Ag2InGaF6 (silver indium gallium fluoride) (space group C2/m, monoclinic)
functional: GGA-PBEsol
remark: without LO-TO splitting
highest optical phonon frequency at Γ: 516 cm^-1

In4GaAs3Sb2 (space group R3m, rhombohedral)
functional: r²SCAN
mean atomic volume: 30.0 A^3/atom

NaMgAs (sodium magnesium arsenide) (space group P4/nmm, tetragonal)
functional: r2SCAN+rVV10
formation energy from the elements: -0.79 eV per atom

CaMg2NP (space group P4/mmm, tetragonal)
functional: GGA-PBEsol
remark: doubtful: the gap is so narrow that the bands may be inverted
CBM effective mass: 0.05 m_0

NaBC (space group P-6m2, hexagonal)
functional: r²SCAN
calculated VBM–CBM gap: 0.67 eV

Y2ZnGe3 (yttrium zinc germanide) (space group P-6m2, hexagonal)
functional: GGA-PBEsol
⟨ρλ⟩ (orientational average): 24.13 10⁻¹⁶ Ω m²
ρλ perpendicular to the c-axis: 20.11 10⁻¹⁶ Ω m²
out-of-plane (c-axis) ρλ product: 40.15 10⁻¹⁶ Ω m²
Hill-averaged Poisson ratio: 0.252
longitudinal wave speed c_L in a polycrystal: 4.776 km/s
polycrystalline shear wave velocity: 2.748 km/s

BiPS2I2 (space group Pm, monoclinic), same cell size and shape as BiPSe2I2
functional: r2SCAN0
calculated minimum direct band gap: 2.416 eV

wurtzite BeS, 16 GPa
functional: HSE
calculated VBM–CBM gap: 4.13 eV
experiment: BeS (F-43m) at ambient pressure: band gap = 5.5 eV

chalcopyrite Ga2AsP (space group I-42d)
functional: r²SCAN
mean atomic volume: 21.4 A^3/atom

SrAl2Si2O8 (space group P-3, trigonal)
functional: MS2
remark: doubtful: it includes the strain energy of another functional's geometry
formation energy from the elements: -3.17 eV per atom

Fe2Co3Ni (space group C2/m)
functional: GGA-PBEsol
mean Co-site bond distance (CN = 12): 2.474 Å

HfZr2RuN4 (hafnium zirconium ruthenium nitride) (space group P-6m2, hexagonal)
functional: HSE
mean atomic volume: 11.3 A^3/atom

Nb-Ni compound NbNi5 (space group F-43m, cubic), 6 GPa
functional: HSE
density of states within about 0.2 eV of the Fermi energy: 0.428 states/eV per atom

Zr-Ga-Al compound ZrGaAl2 (space group I4/mmm, tetragonal), 5 GPa
functional: r²SCAN
lattice parameter a: 3.861 Å
unit cell dimension c: 8.983 Å
mass per unit volume: 5.330 g/cc
mean NN distance: 2.730 Å
shortest center-to-vertex distance in the Ga coordination polyhedron: 2.730 Å
longest Ga bond length in the first coordination shell: 2.961 Å

Ni-Bi compound Ni2Bi (space group Fd-3m, cubic)
functional: HSE
remark: without LO-TO splitting
highest optical phonon frequency at Γ: 244 cm^-1

La2PtSi3 (lanthanum platinum silicide) (space group Imm2, orthorhombic)
functional: PET-OMAD-S (machine-learned potential)
arithmetic mean of the Voigt and Reuss shear moduli: 56.34 GPa
aggregate Young's modulus Y (VRH): 142.8 GPa
Hill-averaged Poisson ratio: 0.267
longitudinal wave speed c_L in a polycrystal: 4.917 km/s
polycrystalline shear wave velocity: 2.772 km/s
Θ_D (elastic): 332.6 K
experiment: LaPt0.5Si1.5 (alloy, hexagonal AlB2-type, P6/mmm): Debye temperature = 353 K (calorimetric, specific heat)